{"compound": "rhombohedral ZrSiO4", "space_group": "#166", "experimental value": "ZrSiO4 (I41/amd): volume = 10.88 Å³/atom (diffraction)", "method": "PET-OMat-S (machine-learned potential)", "volume [Å³ per atom]": 23}
{"compound": "rock-salt TaC", "space_group": "#225", "experimental value": "a = 4.455 Å (rock-salt (B1), most probable value of several determinations), density = 14.5 g/cm³ (fcc)", "method": "PBEsol", "lattice constant a [Å]": 4.440, "density [g/cm³]": 14.64, "mean distance to the nearest neighbour [Å]": 2.220, "shortest distance from Ta to its first shell of neighbours [Å]": 2.220, "longest distance from Ta to its first shell of neighbours [Å]": 2.220}
{"compound": "orthorhombic HfZr2TiO8", "space_group": "#21", "system": "under uniaxial strain of -0.8% in the [001] direction", "method": "PBEsol", "remark": "without LO-TO splitting", "highest zone-center phonon [cm⁻¹]": 811}
{"compound": "monoclinic FeCoB2", "space_group": "#11", "method": "r²SCAN", "remark": "doubtful: the average over energy may be far from the value at the Fermi level itself, and can even change the other way", "density of states within about 0.2 eV of the Fermi level [states/eV per atom]": 0.305}